DFT results

NiPdFe2 (P3m1, #156), 15 GPa
functional: PET-OMat-S (machine-learned potential)
atomic volume: 11 Å³ per atom

MoHfN2 (P-3m1, #164), biaxially strained by +1.5% in the (0001) plane
functional: PET-OMat-S (machine-learned potential)
atomic volume: 11 Å³ per atom

Al3PAs2 (Imm2, #44), [010] axis strained uniaxially by -1.5%
functional: DFT-PBE
atomic volume: 22 Å³ per atom

NbTaN2 (P-6m2, #187), P-6m2 ordered phase, 25% dissimilar pairs
functional: DFT-PBE
atomic volume: 11 Å³ per atom

In2PI (R3m, #160)
functional: MACE-MPA-0+D3(BJ) (machine-learned potential)
atomic volume: 33 Å³ per atom

delta-WN, biaxially strained by -0.5% in the (11-20) plane
functional: CHGNet 0.3.0 (machine-learned potential)
atomic volume: 10 Å³ per atom
experiment: unstrained WN (P-6m2): volume 10.23 Å³/atom (diffraction)

ReMoSe4 (Cm, #8)
functional: DFT (LDA)
atomic volume: 20 Å³ per atom

HfC (P6_3mc, #186)
functional: DFT (LDA)
atomic volume: 14 Å³ per atom

TiPbSr2O6 (Amm2, #38)
functional: DFT-PBE
remark: doubtful
atomic volume: 14 Å³ per atom

ZnCu (R-3m, #166), biaxially strained by +2.25% in the (0001) plane
functional: DFT-PBEsol
atomic volume: 13 Å³ per atom
experiment: unstrained ZnCu (Pm-3m): volume 12.77 Å³/atom (diffraction)

AlScO3 (R3c, #161), biaxially strained by -0.8% in the (0001) plane
functional: DFT (LDA)
atomic volume: 9 Å³ per atom
experiment: unstrained AlScO3 (Pnma): volume 9.30 Å³/atom (diffraction)

L12 Cu3Pd
functional: DFT-PBE
atomic volume: 13 Å³ per atom
experiment: volume 12.56 Å³/atom (diffraction)